Calculated properties

HSEsol run on CaPtGe (Imm2) finished: density of states within about 0.2 eV of the Fermi level = 0.297 states/eV per atom
GGA-PBEsol run on Na8Se3O (Pm-3m) (remark: doubtful: the cell and its end members may not have kept one structure) finished: energy of mixing from Na2O and Na2Se in the Fm-3m structure = 67.17 meV/atom
HISS run on B2 CoHf (remark: not the ground state) finished: net moment = 0.49 μB per atom
HSE run on AuBa2LiO4 (P4/mmm) finished: bulk modulus = 85 GPa
r²SCAN run on Al2AsIn2N3 (Pm), -3% biaxial strain in the (001) plane, other dimensions held finished: density of states within about 0.2 eV of the Fermi level = 0.106 states/eV per atom, energy relative to the unstrained cell = 27.15 meV/atom, mean in-plane stress, positive in tension = -10.10 GPa
PET-MAD-S 1.6 (machine-learned potential) run on K5NaO2Po (P4/mmm) finished: shear modulus (Hill average) = 9.46 GPa, Young's modulus (Hill average) = 24.56 GPa, elastic constant C11 = 38.96 GPa, elastic constant C12 = 8.90 GPa, elastic constant C13 = 13.21 GPa, elastic constant C33 = 33.91 GPa
AM05 run on GaMgRh2 (Fm-3m), on the lattice of MgRh2Si finished: calculated band gap = 0.00 eV
r²SCAN run on Rb4TeSe (P4/mmm) (remark: without LO-TO splitting) finished: top optical phonon = 97 cm⁻¹
GGA-PBEsol run on ordered In0.25Ga0.75Sb0.75As0.25 (Pm) finished: energy of formation = -0.13 eV per atom
r²SCAN run on ordered Ga0.5Al0.5As0.5Sb0.5 (R3m), -3% biaxial strain in the (0001) plane, other dimensions held finished: energy relative to the unstrained cell = 23.51 meV/atom, mean in-plane stress, positive in tension = -5.072 GPa
GGA-PBEsol run on Li2TlAsSe4 (I-42m) finished: energy of formation = -0.55 eV per atom
r2SCAN+D3(BJ) run on Cl2F2V (P2/c), at 1.5 GPa finished: lattice constant a = 4.994 Å, lattice constant c = 4.799 Å, density = 3.001 g/cm³, mean distance to the nearest neighbour = 1.941 Å, change in volume = -8.451 %
evGW0@r2SCAN run on MgLa2GeO6 (R-3) finished: calculated smallest direct gap = 7.923 eV
r²SCAN run on BaIn2Mg2Sc (P-3m1) finished: resistivity at 300 K = 53.3 μΩ cm
PET-MAD-S 1.6+D3(BJ) (machine-learned potential) run on Be4HgS5 (I-4m2) (remark: without LO-TO splitting) finished: top optical phonon = 654 cm⁻¹
MS-B86bl run on Ni5Al (Cmmm), -4.5% uniaxial strain along [001], other dimensions held finished: net moment = 0.31 μB per atom
M08-HX run on Cd4Hg2STe5 (P3m1), -2% biaxial strain in the (0001) plane finished: calculated band gap = 2.40 eV
vdW-DF3-opt2 run on ordered Sn0.3Si0.7 (I-4m2) finished: volume = 24.3 Å³ per atom
BEEF-vdW run on Ag2BaRh (R-3m) finished: calculated band gap = 0.00 eV
HSE run on O12Sc6W (R-3) finished: lattice constant a = 9.235 Å, lattice constant c = 8.716 Å, density = 4.996 g/cm³, mean distance to the nearest neighbour = 1.989 Å, shortest distance from O to its first shell of neighbours = 1.912 Å, longest distance from O to its first shell of neighbours = 2.210 Å [experimental value: a = 9.21, c = 8.73 Å]
HSE06+BSE run on CaF2 (Fm-3m), started as fluorite finished: binding energy of the lowest direct exciton = 1.413 eV, energy of the lowest bright exciton = 8.185 eV, refractive index at 589 nm with excitons = 1.579 [experimental value: exciton binding energy = 1 eV (single crystal, from exciton peak to conduction band bottom, spectra accuracy about 0.6 eV, X-ray emission/quantum yield spectra), refractive index = 1.431 (fluorite, at 760.8 nm, 293 K)]
HSE run on Au2Ga2SrY (P-3m1) finished: calculated band gap = 0.00 eV
GW (G₀W₀@r2SCAN) run on monoclinic MnO6V2 finished: calculated band gap = 1.75 eV [experimental value: band gap = 1.31 eV (powder, diffuse reflectance)]
HSE run on F6MgSn (P312) (remark: doubtful) finished: hole mass (harmonic mean over directions) = 3.492 m_e
MGGAC run on BeCdTe4Zn2 (Cm) finished: calculated band gap = 2.74 eV
B1WC run on ordered In0.8Al0.2N (Imm2), +1.2% uniaxial strain along [010] finished: calculated smallest direct gap = 0.973 eV
HSE run on NaInZrF6 (P312) (remark: without LO-TO splitting) finished: top optical phonon = 569 cm⁻¹
OFR2 run on IrTa (Pnma) (remark: doubtful: it includes the strain energy of another functional's geometry) finished: energy of formation = -0.58 eV per atom
r²SCAN run on Al2GaLaN4 (Pmm2) finished: static permittivity = 14.5
rVV10 run on BrH2La (R-3m), at 1.5 GPa finished: lowest optical phonon at the zone centre (negative if imaginary) = 46.45 cm⁻¹
HSE run on WPtNi (P4/nmm) finished: energy of formation = -0.16 eV per atom
PET-OMat-S (machine-learned potential) run on Al6CuPt4Rh (I4/mmm) finished: bulk modulus = 136 GPa